DFT results

## KCuTe in No. 187, (11-20)-oriented surface, 6.6 Å film
GGA-PBEsol results
surface energy σ: 0.39 J/m2

## Ag<sub>3</sub>Al<sub>4</sub> in No. 146, neutral antisite aluminum on the silver sublattice, 28-atom cell
GGA-PBEsol results
DOS within ~0.4 eV of E<sub>F</sub>: 0.339 states/eV per atom

## KVCl6 in F-43m, W substituting for V, 1 in 4
r²SCAN results
net spin magnetisation per cell: 1 μB
maximum site-projected spin moment: 0.339 μB

## AgTeF<sub>6</sub> in No. 163
GGA-PBEsol results
unit-cell parameter a: 5.730 Å
lattice parameter c: 10.47 Å

## WPt<sub>5</sub> in No. 65, neutral tungsten vacancy defect, 36-atom cell
GGA-PBEsol results
DOS within ~0.4 eV of E<sub>F</sub>: 0.908 states/eV per atom

## HfZrTi<sub>2</sub>Cu<sub>4</sub>Si<sub>8</sub> in No. 107
LDA results
DOS within ~0.4 eV of E<sub>F</sub>: 0.405 states/eV per atom

## cubic double perovskite Sr<sub>2</sub>AlTaO<sub>6</sub>, manganese on the aluminum site, 1 in 4
LDA results
remark: doubtful
net spin magnetisation per cell: 3.926 μB
maximum site-projected spin moment: 3.353 μB

## Hf<sub>3</sub>FeRh<sub>2</sub> in No. 123, (101)-oriented surface, 11.9 Å film
GGA-PBEsol results
surface energy σ: 2.37 J/m2

## Mg<sub>2</sub>Cd<sub>3</sub>ZnTe<sub>6</sub> in No. 115, neutral magnesium vacancy defect, 24-atom cell
r²SCAN results
remark: doubtful: the moment doesn't fit the electron count, so bands are partly filled on this k-mesh
computed maximum gap around the Fermi energy: 1.445 eV
computed energy gap between occupied and unoccupied states: 0.000 eV

## V<sub>2</sub>Ni<sub>13</sub> in No. 2, (100)-oriented surface, 8.5 Å film
r²SCAN results
DOS within ~0.2 eV of E<sub>F</sub>: 1.300 states/eV per atom

## MnS2 in P-3m1, sheet, 3 layers
HSE results
remark: doubtful
computed E<sub>gap</sub>: 0.33 eV
observed: bulk MnS2 (Pa-3): band gap 2.0 eV (approximate value quoted from Zhou et al.)

## PtNb<sub>2</sub>Te<sub>6</sub> in No. 12, 2D sheet, 1 layer
r2SCAN+rVV10 results
cleaving energy: 0.38 J/m2